Calculated properties

WFe2Ni (P4/mmm), +0.8% biaxial strain in the (001) plane
functional: DFT (LDA)
calculated band gap: 0.00 eV

HfMgPtZn (P4₂/mmc), +3.6% (001) biaxial strain
functional: mBEEF
calculated band gap: 0.00 eV

CaMgMo₂N₆ (P1), +1% (010) biaxial strain
functional: DFT-PBEsol
remark: doubtful: it relaxed to a cell whose proportions differ from the given one's by over 8%
calculated band gap: 0.36 eV

Al₄CaMg (F-43m)
functional: OFR2
calculated band gap: 0.00 eV

PbZn2O3 (Immm)
functional: DFT-HSE06
calculated band gap: 2.74 eV

thiourea (CH₄N₂S) (Pnma)
functional: HSE06+D3
calculated band gap: 4.61 eV

O₃SnZn (Amm2)
functional: GW (G₀W₀@HSE06)
calculated band gap: 2.88 eV
experiment: O3SnZn (R-3): optical gap = 3.7 eV (at an unstated temperature, by optical absorption)

As₂Ga₃N₂Sc (Cm), under an applied pressure of 3 GPa
functional: DFT-HSE06
calculated band gap: 0.35 eV